When In6Se3TeS2 in Cm is calculated with hybrid DFT (HSE06), the calculated band gap is 1.21 eV.
We ran DFT (r2SCAN) on a two-dimensional crystal of Bi$_3$Sb$_2$AsSe$_3$Te$_6$ (remark: doubtful) and found that its conduction band minimum below the vacuum level is 4.83 eV.
When TiNbC in P3m1 is calculated with DFT (PBEsol) (remark: doubtful: the cell is unstable against strain in DFT), the c$_{11}$ is 400.2 GPa, the c$_{12}$ is 98.78 GPa, the c$_{13}$ is 85.22 GPa, the c$_{33}$ is 342.9 GPa and the c$_{44}$ is -38.78 GPa.
When the ordered Hf$_{0.5}$Ti$_{0.5}$O$_2$(001) surface in No. 13 (10.3 Å slab) is calculated with DFT (r2SCAN), the γ$_{surf}$ is 1.27 J m-2.
We ran DFT (PBEsol) on GeSi$_2$O$_6$ in No. 5 and found that its length of lattice vector a is 8.657 Å, its unit cell dimension b is 4.921 Å, its c lattice constant is 5.505 Å and its conventional-cell β is 90.64 degrees.
When Sb on the Te site in Pb$_3$SnTeSe$_3$ in No. 8 (on 1 of 4 sublattice sites) is calculated with PET-OMat-S (machine-learned potential), the substitution energy E$_{sub}$ is 1.00 eV.
When AlIn$_2$As$_3$ in No. 119 is calculated with DFT (r2SCAN), the length of lattice vector a is 4.209 Å and the c lattice constant is 17.92 Å.
When the wurtzite aluminum phosphide(10$\bar{1}$0) surface in No. 186 (16.6 Å slab) is calculated with PBE+D3, the conduction band minimum below the vacuum level is 3.86 eV.
We ran HSE06@PBE on S on the Te site in ordered ZnTe$_{0.5}$Se$_{0.5}$ in No. 115 (on 1 of 8 sublattice sites) and found that its calculated largest eigenvalue gap in the neighborhood of the Fermi level is 1.724 eV and its calculated energy of the lowest unoccupied state relative to the highest occupied state is 1.724 eV. In the lab, undoped ZnTe0.5Se0.5 (alloy, F-43m) shows a band gap of 2.3 eV.
We ran DFT (r2SCAN) on Ge$_3$As$_4$ in No. 215 and found that its calculated band gap is 0.39 eV.
We ran PET-MAD-S 1.6+D3(BJ) (machine-learned potential) on 3R-tungsten disulfide in No. 160 and found that its average volume per atom is 17.9 Å3/atom. In experiments on it, the volume is 17.74 Å³/atom (diffraction).
We ran DFT (PBEsol) on a neutral missing Sr atom in SnHfSr$_2$O$_6$ in No. 87 (30 atoms per supercell) and found that its calculated largest eigenvalue gap in the neighborhood of the Fermi level is 4.237 eV and its calculated energy of the lowest unoccupied state relative to the highest occupied state is 0.000 eV.